Calculated properties

| formula | space group | case | functional | remark | computed VBM–CBM gap [eV] | experiment |
|---|---|---|---|---|---|---|
| CaHf2O5 | P21/c | spin polarisation off | DFT-HSE06 | - | 5.49 | - |
| ScOF | Pca21 | - | DFT-r2SCAN | - | 5.01 | - |
| Zn2SnGeAs4 | I-4 | - | DFT-r2SCAN | - | 0.48 | - |
| 3R-BN | - | - | DD-r²SCANH | - | 6.77 | optical gap = 5.95 eV (3-layer polytype, 8 K, micro-photoluminescence) |
| YbYHf2Si8C3N11 | P1 | - | DFT-HSE06 | - | 2.42 | - |
| LiAlSiS4 | I-4 | - | DFT-HSE06 | - | 4.52 | - |
| TiCoB | Pnma | - | DFT-r2SCAN | - | 0.00 | - |
| Dy2ScAlO6 | P21/c | - | r²SCAN+rVV10 | 4f levels left out | 5.14 | - |